hexagonal Zn3ScP3 in P6_3/mmc was studied in HSE06 hybrid DFT, where its clamped-ion dielectric permittivity ε(∞) equals 11.9, its RI equals 3.44, its double refraction equals 0.010, its sub-bandgap reflectance equals 0.302 and its electronic polarizability αe equals 23.9 Å³ per formula unit. Within r2SCAN and r2SCAN+rVV10, tetragonal AlCuGeTe4 in I-4 is found to have a clamped-ion dielectric permittivity ε(∞) of 11.9, an ε_ion of 1.87, a RI of 3.46, a double refraction of 0.054, a sub-bandgap reflectance of 0.304 and an electronic polarizability αe of 38.2 Å³ per formula unit. Within HSE06 hybrid DFT, monoclinic LiSb3O8 in P2_1/c is found to have a clamped-ion dielectric permittivity ε(∞) of 3.80, a RI of 1.95, a double refraction of 0.084, a sub-bandgap reflectance of 0.103 and an electronic polarizability αe of 15.6 Å³ per formula unit. Within HSE06 hybrid DFT, rhombohedral BiSrO3 in R3 is found to have a clamped-ion dielectric permittivity ε(∞) of 4.28, a RI of 2.07, a double refraction of 0.241, a sub-bandgap reflectance of 0.121 and an electronic polarizability αe of 10.2 Å³ per formula unit. rhombohedral La2OSeF2 in R-3m was studied in HSE06 hybrid DFT, where its clamped-ion dielectric permittivity ε(∞) equals 4.32, its RI equals 2.08, its double refraction equals 0.040, its sub-bandgap reflectance equals 0.123 and its electronic polarizability αe equals 13.9 Å³ per formula unit. Within HSE06 hybrid DFT, cubic PbCaF6 in Fm-3m is found to have a clamped-ion dielectric permittivity ε(∞) of 1.91, a RI of 1.38, a double refraction of 0.000, a sub-bandgap reflectance of 0.026 and an electronic polarizability αe of 8.89 Å³ per formula unit. Within r2SCAN meta-GGA, Ba3Ga10GeO20 in C2/m is found to have a clamped-ion dielectric permittivity ε(∞) of 3.44, an ε_ion of 9.22, a RI of 1.85, a double refraction of 0.029, a sub-bandgap reflectance of 0.089 and an electronic polarizability αe of 48.4 Å³ per formula unit. Within r2SCAN+U and HSE06, Sr6Ni5O15 in R32 is found to have a clamped-ion dielectric permittivity ε(∞) of 4.88, an ε_ion of 11.6, a RI of 2.21, a double refraction of 0.465, a sub-bandgap reflectance of 0.142 and an electronic polarizability αe of 43.4 Å³ per formula unit. tetragonal ZnHgTe2 in P-4m2 was studied in r2SCAN and r2SCAN+rVV10, where its clamped-ion dielectric permittivity ε(∞) equals 10.4, its ε_ion equals 5.77, its RI equals 3.23, its double refraction equals 0.033, its sub-bandgap reflectance equals 0.278 and its electronic polarizability αe equals 22.6 Å³ per formula unit. Within HSE06 hybrid DFT, Cu2F5 in C2/c is found to have a clamped-ion dielectric permittivity ε(∞) of 6.06, a RI of 2.46, a double refraction of 1.624, a sub-bandgap reflectance of 0.178 and an electronic polarizability αe of 11.6 Å³ per formula unit. trigonal MoIn2Ba3O9 in P-3m1 was studied in HSE06 hybrid DFT, where its clamped-ion dielectric permittivity ε(∞) equals 4.48, its RI equals 2.12, its double refraction equals 0.008, its sub-bandgap reflectance equals 0.128 and its electronic polarizability αe equals 27.7 Å³ per formula unit. Within HSE06 hybrid DFT, tetragonal Ag2BaGeS4 in I-42m is found to have a clamped-ion dielectric permittivity ε(∞) of 5.59, a RI of 2.37, a double refraction of 0.189, a sub-bandgap reflectance of 0.165 and an electronic polarizability αe of 27.4 Å³ per formula unit. monoclinic Al2CaBa2As4 in C2/m was studied in HSE06 hybrid DFT, where its clamped-ion dielectric permittivity ε(∞) equals 8.69, its RI equals 2.95, its double refraction equals 0.158, its sub-bandgap reflectance equals 0.243 and its electronic polarizability αe equals 41.3 Å³ per formula unit. PtAs2 in Pa-3 was studied in r2SCAN meta-GGA, where its clamped-ion dielectric permittivity ε(∞) equals 23.5, its ε_ion equals 3.79, its RI equals 4.85, its double refraction equals 0.000, its sub-bandgap reflectance equals 0.433 and its electronic polarizability αe equals 11.4 Å³ per formula unit. Ba2FeNbO6 in Fm-3m was studied in r2SCAN+U and HSE06, where its clamped-ion dielectric permittivity ε(∞) equals 5.06, its ε_ion equals 59.4, its RI equals 2.25, its double refraction equals 0.000, its sub-bandgap reflectance equals 0.148 and its electronic polarizability αe equals 18.4 Å³ per formula unit. Ag2B2Se3S in C2 was studied in HSE06 hybrid DFT, where its clamped-ion dielectric permittivity ε(∞) equals 7.34, its RI equals 2.71, its double refraction equals 0.160, its sub-bandgap reflectance equals 0.212 and its electronic polarizability αe equals 23.7 Å³ per formula unit. trigonal FeCu2F9 in P-3m1 was studied in r2SCAN+U and HSE06, where its clamped-ion dielectric permittivity ε(∞) equals 3.72, its ε_ion equals 3.63, its RI equals 1.93, its double refraction equals 0.010, its sub-bandgap reflectance equals 0.101 and its electronic polarizability αe equals 18.2 Å³ per formula unit. orthorhombic TlF3 in Pnma was studied in HSE06 hybrid DFT, where its clamped-ion dielectric permittivity ε(∞) equals 3.11, its RI equals 1.76, its double refraction equals 0.074, its sub-bandgap reflectance equals 0.076 and its electronic polarizability αe equals 4.94 Å³ per formula unit. α-TiY2O5 was studied in r2SCAN meta-GGA, where its clamped-ion dielectric permittivity ε(∞) equals 4.12, its ε_ion equals 10.7, its RI equals 2.03, its double refraction equals 0.045, its sub-bandgap reflectance equals 0.116 and its electronic polarizability αe equals 13.1 Å³ per formula unit. NH3 in P213 was studied in r2SCAN and r2SCAN+rVV10, where its clamped-ion dielectric permittivity ε(∞) equals 2.29, its ε_ion equals 1.11, its RI equals 1.51, its double refraction equals 0.000, its sub-bandgap reflectance equals 0.042 and its electronic polarizability αe equals 2.09 Å³ per formula unit. When NH3 (P213) is measured, the refractive index is 1.438 (film, at 670 nm, 95 K, two-angle laser interferometry). Within r2SCAN meta-GGA, orthorhombic LiVO5Te in P2_12_12_1 is found to have a clamped-ion dielectric permittivity ε(∞) of 4.39, an ε_ion of 11.8, a RI of 2.10, a double refraction of 0.141, a sub-bandgap reflectance of 0.125 and an electronic polarizability αe of 13.0 Å³ per formula unit. monoclinic TaYbO4 in C2/c was studied in HSE06 hybrid DFT, where its clamped-ion dielectric permittivity ε(∞) equals 4.19, its RI equals 2.05, its double refraction equals 0.109, its sub-bandgap reflectance equals 0.118 and its electronic polarizability αe equals 8.77 Å³ per formula unit. Within HSE06 hybrid DFT, trigonal TiYSbO6 in P-31c is found to have a clamped-ion dielectric permittivity ε(∞) of 4.01, a RI of 2.00, a double refraction of 0.192, a sub-bandgap reflectance of 0.112 and an electronic polarizability αe of 13.5 Å³ per formula unit. CaLaAsS in R3m was studied in HSE06 hybrid DFT, where its clamped-ion dielectric permittivity ε(∞) equals 7.67, its RI equals 2.77, its double refraction equals 0.210, its sub-bandgap reflectance equals 0.220 and its electronic polarizability αe equals 17.5 Å³ per formula unit. Within r2SCAN meta-GGA, cubic InAuTi in F-43m is found to have a clamped-ion dielectric permittivity ε(∞) of 24.7, an ε_ion of 4.38, a RI of 4.97, a double refraction of 0.000, a sub-bandgap reflectance of 0.442 and an electronic polarizability αe of 13.2 Å³ per formula unit. Within HSE06 hybrid DFT, rhombohedral CoSiF6 in R-3 is found to have a clamped-ion dielectric permittivity ε(∞) of 2.08, a RI of 1.44, a double refraction of 0.003, a sub-bandgap reflectance of 0.033 and an electronic polarizability αe of 5.62 Å³ per formula unit. Within r2SCAN and r2SCAN+rVV10, ScSbSe3 in R3m is found to have a clamped-ion dielectric permittivity ε(∞) of 12.2, an ε_ion of 26.3, a RI of 3.49, a double refraction of 0.730, a sub-bandgap reflectance of 0.307 and an electronic polarizability αe of 24.0 Å³ per formula unit. Mg2HgCdSe4 in I-42m was studied in HSE06 hybrid DFT, where its clamped-ion dielectric permittivity ε(∞) equals 5.59, its RI equals 2.36, its double refraction equals 0.031, its sub-bandgap reflectance equals 0.164 and its electronic polarizability αe equals 31.5 Å³ per formula unit. tetragonal Sc2Cu2Sr3O5S2 in I4/mmm was studied in r2SCAN meta-GGA, where its clamped-ion dielectric permittivity ε(∞) equals 5.09, its ε_ion equals 40.7, its RI equals 2.26, its double refraction equals 0.132, its sub-bandgap reflectance equals 0.149 and its electronic polarizability αe equals 29.6 Å³ per formula unit. orthorhombic MnCaSrS3 in Cmcm was studied in r2SCAN and HSE06, where its clamped-ion dielectric permittivity ε(∞) equals 4.61, its ε_ion equals 5.97, its RI equals 2.15, its double refraction equals 0.098, its sub-bandgap reflectance equals 0.133 and its electronic polarizability αe equals 18.6 Å³ per formula unit. rhombohedral MgCuF6 in R-3 was studied in r2SCAN and HSE06, where its clamped-ion dielectric permittivity ε(∞) equals 3.44, its ε_ion equals 2.56, its RI equals 1.85, its double refraction equals 0.074, its sub-bandgap reflectance equals 0.090 and its electronic polarizability αe equals 9.66 Å³ per formula unit. Within HSE06 hybrid DFT, orthorhombic Sn2IF3 in C222_1 is found to have a clamped-ion dielectric permittivity ε(∞) of 4.32, a RI of 2.08, a double refraction of 0.192, a sub-bandgap reflectance of 0.123 and an electronic polarizability αe of 17.6 Å³ per formula unit.